GFN1-xTB (tight binding) gives lonsdaleite germanium (P = 6 GPa) a cell volume per atom of 22.6 A^3/atom. Experiment gives Ge (Fd-3m) at ambient pressure a volume of 22.63 Å³/atom (diffraction). PBEsol predicts that purple plague (gold dialuminide) has a cell volume per atom of 18.0 A^3/atom. When it is measured, the volume is 18.00 Å³/atom (diffraction). HSE06@PBE predicts that CdZn2Se3 [I-4m2] has a theoretical minimum direct energy gap of 1.893 eV. PBEsol gives dilithium oxide [No. 225] a theoretical minimum direct energy gap of 5.329 eV. PBEsol predicts that calcium nitride chloride [No. 166] has a D_calc of 2.916 g/cm3, an average nearest-neighbor distance of 2.543 Å, a unit cell dimension a of 3.614 Å, a length of lattice vector c of 19.58 Å and an average Ca-site bond length (3 nearest neighbors) of 2.417 Å. In experiments on it, a = 3.666, c = 19.711 Å. PBEsol gives alpha-wolfram a K0 of 326 GPa. When W (Im-3m) is measured, the bulk modulus is 299 GPa (single crystal, from elastic constants). PET-MAD-S 1.6 (machine-learned potential) predicts that RuRh [No. 164] has a softest optical mode frequency at q = 0 (negative if unstable) of 106.7 cm-1. LDA gives BAlN2 [No. 166] a theoretical band gap of 2.93 eV. PET-OMAD-S (machine-learned potential) gives TaNbMo2 [Cmm2] (remark: without LO-TO splitting) a top zone-centre optical mode of 236 cm-1. r2SCAN predicts that beta-MoB [Cmcm] has a cell volume per atom of 10.3 A^3/atom. When MoB (I41/amd) is measured, the volume is 10.23 Å³/atom (diffraction). PET-OMAD-S (machine-learned potential) predicts that half-Heusler titanium nickel stannide has a VRH shear modulus G of 68.55 GPa, a VRH Young's modulus of 173.9 GPa, an elastic stiffness coefficient c11 of 229.0 GPa, an elastic stiffness coefficient c12 of 73.18 GPa, an elastic stiffness coefficient c44 of 62.92 GPa and an isotropic Poisson ratio (VRH) of 0.268. Measurements on it find a shear modulus of 67.5 GPa (half-Heusler, isotropic polycrystal, printed as c44, RUS), a Young's modulus of 171.6 GPa (half-Heusler, polycrystal, hot-pressed, RUS) and a Poisson's ratio of 0.271 (half-Heusler, polycrystal, RUS). PBEsol gives cubic boron monoarsenide [No. 216] (P = 2.5 GPa) a cell volume per atom of 13.3 A^3/atom. Measurements on BAs (F-43m) at ambient pressure find a volume of 13.63 Å³/atom (diffraction). PET-OMAD-S (machine-learned potential) predicts that LiIrGa2 [Fm-3m] (at 6 GPa) (remark: without LO-TO splitting) has a top zone-centre optical mode of 394 cm-1. LAK gives sodium lanthanum oxide [No. 166] a cell volume per atom of 16.3 A^3/atom. PBE+D3 predicts that In2GaN3 [P-3m1] (+3% biaxial strain in the (0001) plane) has an elastic strain energy of 24.11 meV per atom and an average in-plane stress (tensile positive) of 10.54 GPa. PBEsol predicts that KAsS2 [R-3m] (remark: without LO-TO splitting) has a top zone-centre optical mode of 280 cm-1.